Calculated properties

r2SCAN gives LaMn2C2 [I4/mmm] an energy of formation of -0.18 eV/atom.

r2SCAN predicts that KNi$_{4}$Se$_{4}$ [Cmmm, No. 65] (remark: the magnetic order is undecided) has a net moment of 0.00 μB/atom.

AFQMC on cohesion (against r2SCAN) gives Cs2MgH4 [I4/mmm] a correction by AFQMC to the cohesive energy of 0.03 eV per atom.

r2SCAN predicts that RbXeF5 [Cmcm] has an energy of formation of -1.37 eV/atom.

r2SCAN predicts that the (10$\bar{1}$1) surface of Zr$_{4}$Re$_{5}$Tc$_{3}$ [P$\bar{6}$m2, No. 187] has a surface energy of 2.91 J/m2.

r2SCAN+U predicts that LiCrSnO$_{4}$ [Imma, No. 74] has a volume of 11.2 Å³/atom.

r2SCAN+rVV10 predicts that Cs$_{2}$Sr$_{9}$Te$_{9}$ [I4/mmm, No. 139] (no spin) has a volume of 43.2 Å³/atom.

r2SCAN linear response predicts that Heusler Ni$_{2}$MnSn [Fm$\bar{3}$m, No. 225] (transition: Curie) has a mean-field Curie temperature by linear response of 540 K, a Curie-Weiss temperature by linear response of 540 K and a magnon bandwidth by linear response of 92 meV. In experiments on it, the Curie-Weiss temperature is 363 K (L2_1 Heusler).

r2SCAN+rVV10 predicts that ScSn$_{2}$TaO$_{6}$ [Pc, No. 7] has a density of 6.80 g/cm³ and a cohesive energy of 6.24 eV/atom.

r2SCAN gives BaCr$_{2}$O$_{4}$ [P2$_{1}$/m, No. 11] an energy of formation of -2.63 eV/atom.

HSE06 gives Ca$_{2}$SbN$_{3}$ [C2/m, No. 12] a calculated band gap of 2.32 eV.

r2SCAN+rVV10 gives KTiBr$_{3}$ [Pnma, No. 62] a density of 3.71 g/cm³, an energy above competing phases of -1 meV/atom and a cohesive energy of 3.67 eV/atom.

r2SCAN+rVV10 predicts that CoC$_{2}$N$_{2}$H$_{8}$(C$_{2}$O$_{4}$) [C2/m, No. 12] has a density of 2.14 g/cm³ and a cohesive energy of 4.58 eV/atom.

PBEsol+DMFT at 600 K with a fixed double counting gives Ni$_{2}$PdO$_{4}$ [Fd$\bar{3}$m, No. 227] (double counting: fixed, kelvin: 600) a magnetic ions' share of the states at the poorer edge of the gap by DMFT, taken as 0 if there is no gap or a wide band sets it of 0.0 %.

r2SCAN+rVV10 predicts that Cs$_{3}$InAs$_{2}$ [Ibam, No. 72] has an energy of formation of -0.63 eV/atom.

HSE06 gives HgIBr [P212121] a calculated band gap of 2.90 eV. As measured, HgIBr (alloy, Cmc21) has a band gap of 2.7 eV (approximate absorption edge from UV-vis diffuse reflectance).